Calculated properties

| Compound | Space group | Case | Functional | Remark | Result | measured |
|---|---|---|---|---|---|---|
| AlIr3V2 | P4/mmm | - | r²SCAN | - | computed electronic band gap 0.00 eV | - |
| In3Zr | I4/mmm | biaxial ε_∥ = +2.4%, (001) plane | PET-MAD-S 1.6 (machine-learned potential) | - | lowest zone-centre optic mode frequency (negative when imaginary) 83.07 1/cm | - |
| Ta4FeCo | I422 | - | HSE06 | - | lowest zone-centre optic mode frequency (negative when imaginary) -139.8 1/cm | - |
| NiPt3Cu8 | P-3m1 | - | HSE06 | - | formation enthalpy -0.11 eV per atom | - |
| Au4Pd6YCa | Immm | - | r²SCAN | doubtful: the cell and its end members may not have kept one structure | energy of mixing ΔE_mix (reference states: CaPd3Au2 and YPd3Au2, both in space group P6/mmm) -3.019 meV per atom | - |
| WNb2Mo3 | Amm2 | - | PET-MAD-S 1.6 (machine-learned potential) | - | compression modulus 163 GPa | - |
| ordered Mg0.25Cd0.25Hg0.5S | P3m1 | - | r²SCAN | - | electron band mass 0.11 m0 | - |
| Sc3CoPt2 | P4/mmm | - | r²SCAN | - | computed electronic band gap 0.00 eV | - |
| AuSc3O6 | P-1 | - | r²SCAN | - | formation enthalpy -2.93 eV per atom | - |
| Ge3Al5 | Cmmm | - | SCAN | - | formation enthalpy 0.10 eV per atom | - |
| HfS2 (hafnium disulfide) | R-3m | under 1 GPa | r²SCAN+D3(BJ) | without LO-TO splitting | highest optical phonon frequency at Γ 345 1/cm | HfS2 (P-3m1) at ambient pressure: highest zone-centre phonon 338 cm⁻¹ (Raman at room temperature) |
| H3F2 | P1 | under 3 GPa | LDA | - | computed smallest valence-to-conduction band gap at the same k-point 8.128 eV | - |
| Al2PdPt3Y2 | P3m1 | - | TPSS | doubtful: it includes the strain energy of another functional's geometry | formation enthalpy -1.09 eV per atom | - |
| BiSeBr (bismuth selenobromide) | P2_1/m | strained +2.25% in shear between [010] and [100] | rVV10 | - | strain energy per atom 0.400 meV per atom; τ_shear 0.174 GPa | - |
| chalcopyrite magnesium silicon arsenide | - | biaxial ε_∥ = +3%, (001) plane | HSE06 | - | computed electronic band gap 1.56 eV | unstrained MgSiAs2 (I-42d): band gap 1.83 eV |
| ZnGePSb | Cc | - | CAM-B3LYP | - | Debye temperature (elastic) 349.8 K | - |